DFT results

| formula | space group | case | theory | mean atomic volume [Å3/atom] | expt. |
|---|---|---|---|---|---|
| rhombohedral Al7 As1 P6 | R3m | - | GGA-PBEsol | 20.8 | - |
| orthorhombic Ge4 Nb1 Ti1 | F222 | - | PET-OMAD-S (machine-learned potential) | 15.7 | - |
| BaSrTi2O6 | Fm-3m | - | rigid-ion Morse (force field) | 12.5 | - |
| fluorite-type cobalt disilicide | - | +2.4% equibiaxial strain in (001) | GFN1-xTB (tight binding) | 13.9 | unstrained CoSi2 (Fm-3m): volume = 12.87 Å³/atom (diffraction) |